compound, symmetry, method, volume [Å3/atom], lab value
InBr, Cmcm, HSE06, 34.0, volume 32.67 Å³/atom (diffraction)